hexagonal Na3Bi (space group P63/mmc)
functional: PET-OMAD-S (machine-learned potential)
heat of formation: -0.39 eV/atom
lab value: formation enthalpy -180 kJ/mol (powder, experimental enthalpy quoted from thermochemical tables)

Ba2 Hf1 O12 Sn2 Zr3 (space group Cm)
functional: DFT (PBEsol)
heat of formation: -2.98 eV/atom

aluminum indium gallium arsenide AlInGaAs3 (space group P1)
functional: DFT (PBEsol)
heat of formation: -0.31 eV/atom

Al4N3F3 (space group C2)
functional: DFT (PBEsol)
heat of formation: -1.99 eV/atom